First-principles data

stannic oxide (SnO2), slab model of the (110) surface, ~7 Å thick, outermost Sn replaced by Zr | GGA-PBE | mean NN distance 2.011 Å | thickness excluding van der Waals radii 5.979 Å | minimum distance d_min from a substitution site to any atom in the rest of the slab 1.966 Å
orthorhombic boron nitride (BN) (Fmm2, orthorhombic), free-standing 2D crystal, 2 ML | LDA | hole conductivity effective mass (directional harmonic mean) 0.657 m0
BiSb3Ta4Se16, free-standing 2D crystal | GGA-PBEsol | mean NN distance 2.614 Å | thickness excluding van der Waals radii 3.425 Å | lattice parameter a 13.31 Å | b 14.12 Å | average distance from Sb to its 6 nearest neighbors 2.841 Å | average distance from Bi to its 6 nearest neighbors 2.914 Å
hexagonal ZrBeSi (P6_3/mmc, hexagonal), (11-20) slab, 7.4 Å thick | GGA-PBE (remark: doubtful: so small a gap may close between the k-points) | calculated energy gap 0.02 eV
monoclinic Ga5AlAsSb5 (Cm, monoclinic) | PET-OMat-S (machine-learned potential) | shear modulus (VRH average) 28.51 GPa | VRH Young's modulus 70.88 GPa | Poisson's ratio (Voigt–Reuss–Hill average) 0.243 | empirically estimated Vickers hardness 4.305 GPa
cubic ordered Hf0.75Ti0.25N (Pm-3m, cubic) | GGA-PBE | average DOS within approximately ±0.4 eV of the Fermi level 0.369 states/eV per atom
Sn4SSe7 (P3m1), As substituting for Se (site 5 of 7), 1 in 21 | r2SCAN+rVV10 (remark: doubtful) | total magnetization of the cell 0.241 Bohr magnetons | largest atomic spin magnetic moment 0.055 Bohr magnetons
monoclinic ordered Hf0.5Zr0.5O2 (Pc, monoclinic) | GGA-PBE | calculated widest DOS gap near the Fermi level EF 3.985 eV | calculated gap between the highest occupied and lowest unoccupied levels 3.985 eV
CdIn (Cmmm), (010) surface, 18.9 Å film | GGA-PBEsol (remark: doubtful: it includes the strain energy of another functional's geometry) | E_surf 0.53 J m⁻²
α-GeTe (R3m) | GGA-PBEsol | lattice parameter a 4.158 Å | length of lattice vector c 10.51 Å; vs experiment: a = 4.173, c = 10.691 Å (300 K, diffraction)
Sr3P4 (Fdd2), (010) surface, 12.9 Å film | PBE+D3(BJ) | ionization potential 3.25 eV
tetragonal ordered Hf0.5Ti0.5O2 (I4_1/a, tetragonal) | GGA-PBEsol | maximum zone-centre vibrational frequency of the computational cell 772.1 cm⁻¹
β-magnesium dichloride | PBE0 | calculated direct gap Eg,dir 7.470 eV; vs experiment: MgCl2 (R-3m): band gap 9.2 eV
rhombohedral ordered Mg0.5Zn0.5O (R3m, rhombohedral), neutral vacant Zn site (Vac_Zn), periodic cell with 28 atoms | r²SCAN | total magnetization of the cell 2 Bohr magnetons | largest atomic spin magnetic moment 0.300 Bohr magnetons
CdCr2Se4 (I41/amd) | LDA | calculated widest DOS gap near the Fermi level EF 0.243 eV | calculated gap between the highest occupied and lowest unoccupied levels 0.243 eV; vs experiment: CdCr2Se4 (Fd-3m): band gap 1.16 eV (20 K)
trigonal In2Ga3YN6 (P3m1, trigonal) | B3LYP | calculated widest DOS gap near the Fermi level EF 2.096 eV | calculated gap between the highest occupied and lowest unoccupied levels 2.096 eV